Computed values

At the DFT-HSE06 level, cubic thallium hexafluorogermanate (Tl2GeF6) in #225 shows a theoretical VBM–CBM gap of 5.9 eV.
At the anisotropic Eliashberg theory in PBEsol level, tetragonal ReO2I2 in #139 shows a T_c obtained by solving the anisotropic Eliashberg equations of 4.6 K.
At the DFT-PBEsol level, rhombohedral Th2SiP in #166 shows an atomic volume of 26 A^3/atom.
At the r²SCAN+rVV10 with independent particles and G0W0's gap, where absorption reaches 1 per μm level, orthorhombic Be(OH)F in #33 (gap: G0W0, wavelength: 157, thickness: 500) (remark: by direct transitions alone, 0.11 eV above the indirect gap) shows a photon energy at which the absorption coefficient reaches 1 μm⁻¹ of 11.50 eV.
At the DFT-r2SCAN level, monoclinic Cu2IrO3 in #12 shows a solar absorption efficiency of a flat surface of 74 %, a negative of the ratio of the real to the imaginary part of the permittivity at 633 nm of 0.00, a R at 633 nm of 24 %, a light transmittance τ_v of a layer of thickness 10 nm under daylight illumination of 68 %, a reflectance contrast between polarisations at 633 nm of 5 points and a median-to-maximum ratio of the plasma frequencies along the three principal axes of 0.98.
According to DFT-r2SCAN, monoclinic Ca2Mg(BO3)2 in #12 has an atomic volume of 10 A^3/atom.
At the DFT-r2SCAN level, InO in I4/mmm shows a theoretical VBM–CBM gap of 1.1 eV.
According to DFT-r2SCAN, LaLuCd2In2 in P3m1 has a magnetic moment of 0.0 μ_B/atom.
According to r²SCAN+rVV10, tetragonal Ti2VAu in #131 has a theoretical VBM–CBM gap of 0.0 eV.
According to r²SCAN+rVV10, rhombohedral Li3CuSn in #160 has a formation energy of -0.3 eV/atom.
According to rev-vdW-DF2, 2H-molybdenum(IV) telluride has a formation energy of -0.3 eV/atom. In experiments on MoTe2 (P21/m), the formation enthalpy is -84 kJ/mol (powder, 298.15 K, quoted from O'Hare and Hope).
According to r²SCAN, on the structure from r²SCAN+rVV10, rhombohedral BaSrNH in #160 has an ε_∞ (r2SCAN) of 5.71.
According to DFT-HSE06, monoclinic Rb2Cr3Se4 in #8 has a theoretical direct gap E_g^dir of 1.49 eV.
At the r²SCAN+rVV10 level, monoclinic ordered Ta0.5Nb0.5Se3 in #11 shows a majority-minus-minority spin polarisation of the current of 0.0 %, a Fermi velocity (RMS average) of 2.50 10⁵ m/s, a minimum plasma energy ħω_p over all directions of 0.76 eV, a ρ × λ of 92.2 10⁻¹⁶ Ω m², a ρλ along the best axis of 50.6 10⁻¹⁶ Ω m² and a ρ_0λ along the worst transport axis of 174.3 10⁻¹⁶ Ω m².
At the r²SCAN+rVV10 level, 1H-CaAlSi in P-6m2 shows a magnetic moment of 0.0 μ_B/atom.
At the isotropic Eliashberg theory in PBEsol level, tetragonal TbSc4S5 in #87 shows an isotropic Eliashberg T_c of 6.5 K.